DFT results

1. ScGeSe3 (Cmc21), +1% biaxial strain in the (010) plane, other dimensions held: r2SCAN+rVV10 (remark: without LO-TO splitting) highest zone-center phonon 280 cm⁻¹
2. Ca2AgY (P4mm), on the lattice of Ca2MgY: PBEsol phonon-limited resistivity at 300 K 53.5 μΩ cm
3. CsAgBr2 (R-3m), on the lattice of RbAgBr2: PBEsol (remark: without LO-TO splitting) highest zone-center phonon 135 cm⁻¹
4. ZrNb₂CN₂ (I4/mmm): MACE-MPA-0 (machine-learned potential) bulk modulus 291 GPa
5. B20 RuGe, uniaxially strained by +1% along [110], zero transverse strain: HSE06 computed band gap 0.62 eV; vs experimental value: unstrained RuGe (B20 cubic, P213): band gap = 0.15 eV (ceramic, electrical resistivity)
6. Co2AlSi2 (P-3m1), +3% biaxial strain in the (0001) plane: MS-PBEl volume 12.7 Å³ per atom
7. cubic antiperovskite Ca₃GeO (Pm-3m): HSE06 volume 21.0 Å³ per atom; vs experimental value: volume = 21.14 Å³/atom (diffraction)
8. intermetallic Y₂ZnIn (P4/mmm): vdW-DF-cx volume 23.7 Å³ per atom